Simulation summary

Calculations on AuNO₂F₆ in P2/m, No. 10 (under 0.5 GPa pressure) with rVV10 yield a volume of 12.8 Å3/atom.
Calculations on Cu₂SiS₃ in Cmc2₁, No. 36 ((001) plane strained biaxially by -3%) with HSE06 yield a volume of 17.1 Å3/atom.
With BLYP, we obtain for K₂PbI₄ in C2/m, No. 12 a volume of 50.3 Å3/atom.
Experiment gives unstrained ZrB2 (P6/mmm) a volume of 10.18 Å³/atom (diffraction). Calculations on AlB2-type ZrB2 in P6/mmm (+0.5% biaxial strain in the (10-10) plane) with MS1 yield a volume of 10.3 Å3/atom.
With PET-OMat-S (machine-learned potential), we obtain for Ti6GaAs2 in P-62m a volume of 16.4 Å3/atom.
With r2SCAN, we obtain for ordered In₀.₂₅Al₀.₇₅N in P3m1, No. 156 ((0001) plane strained biaxially by +1.6%) a volume of 11.9 Å3/atom.
Experiment gives Ag3AuS2 (P4132) a volume of 19.13 Å³/atom (diffraction). With PET-OMAD-S+D3(BJ) (machine-learned potential), we obtain for Ag₃AuS₂ in R32, No. 155 a volume of 21.8 Å3/atom.
With MS-B86bl, we obtain for AgSn₂ in Fm-3m, No. 225 ((111) plane strained biaxially by -1.6%) a volume of 25.3 Å3/atom.
Calculations on LaCuTe₂ in P-42₁m, No. 113 with TM yield a volume of 31.4 Å3/atom.
Calculations on ordered Si₀.₅Ge₀.₅ in Imm2, No. 44 (under 1 GPa pressure) with r2SCAN yield a volume of 22.2 Å3/atom.
Calculations on KCaI₂Br in P1, No. 1 with MS-PBEl yield a volume of 45.8 Å3/atom.
Calculations on Hf2CuSn in P4/mmm with SevenNet-l3i5 (machine-learned potential) yield a volume of 19.4 Å3/atom.